DFT results

* BaZrAs2O8 (C2/m): HSE06 hybrid DFT calculated band gap 5.74 eV
* BaPdAs (#187): AM05 calculated band gap 0.00 eV
* InAl3N2As2 (Cm): r2SCAN meta-GGA calculated band gap 0.00 eV
* SrHfO3 (Cmcm), -1.5% biaxial strain in the (001) plane: DFT (PBEsol) calculated band gap 2.97 eV [expt.: unstrained SrHfO3 (cubic perovskite, Pm-3m): band gap 6.1 eV]
* InAl3P2Sb2 (Cm), +1% biaxial strain in the (001) plane: HSE06 hybrid DFT calculated band gap 1.61 eV
* FeB2 (#59): MS-B86bl calculated band gap 0.00 eV
* LuNbO4 (P4/nbm): HSE06 hybrid DFT calculated band gap 5.13 eV
* MnB4 (Pnnm): PBEsol+DMFT calculated band gap 0.00 eV
* Mg4SeTe3 (#160): SCAN+rVV10 calculated band gap 2.51 eV
* La4S2TeSeH4 (C2/m), +0.8% biaxial strain in the (001) plane: HSE06 hybrid DFT calculated band gap 2.77 eV
* CoSi (#62), uniaxially strained by +0.5% along [010]: HSE06 hybrid DFT calculated band gap 0.00 eV
* MgCd4Te5 (#119): HSE06 hybrid DFT calculated band gap 1.81 eV
* TaTiGe (#189): HISS calculated band gap 0.00 eV
* SrBrI (#129): r2SCAN+D3(BJ) calculated band gap 4.29 eV [expt.: SrBrI (Pnma): optical gap 5.7 eV (78 K)]
* YCuSnSe2S (#9), ε_biax = +2.4% in the (100) plane, all other strains zero: HSE06 hybrid DFT calculated band gap 2.00 eV
* MgNiO2 (#47), uniaxially strained by -4.5% along [001]: HSE06 hybrid DFT calculated band gap 4.62 eV
* KLiTe (#187), keeping the KLiSe lattice: TPSSh calculated band gap 2.88 eV
* YZnAsO (P4/nmm), on the lattice of YZnPO: evGW0@r2SCAN calculated band gap 1.85 eV [expt.: unstrained YZnAsO (P4/nmm): band gap 1.9 eV (optical)]
* Lu2HfO5 (#15): DD-RSH-CAM calculated band gap 7.67 eV
* ScInN2 (#47): r2SCAN meta-GGA calculated band gap 1.59 eV
* HfSn2S6 (#148), under 2 GPa: DFT-LDA calculated band gap 0.24 eV
* Ba2YAsO6 (#225): r2SCAN meta-GGA calculated band gap 4.13 eV
* Mg3ZnN (#221): r2SCAN meta-GGA calculated band gap 0.00 eV
* YCuIn3 (I4mm): HSEsol calculated band gap 0.00 eV
* HfTi2Zn3 (#164): HSE06 hybrid DFT calculated band gap 0.00 eV
* Ga5AlAs6 (#21): r2SCAN0 calculated band gap 2.56 eV
* MoWO3 (#161): vdW-DF2 calculated band gap 0.00 eV
* 3R-TaS2 (#160): HSEsol calculated band gap 0.00 eV
* YLuNbAsO8 (#119): HSE06 hybrid DFT calculated band gap 5.84 eV
* M'-LuTaO4 (#13): HSE06 hybrid DFT calculated band gap 5.78 eV
* NbVSe5 (#5): PBEsol+DMFT calculated band gap 0.00 eV
* ZrSe2 (#166): optB88-vdW calculated band gap 0.23 eV [expt.: ZrSe2 (P-3m1): band gap 1.18 eV]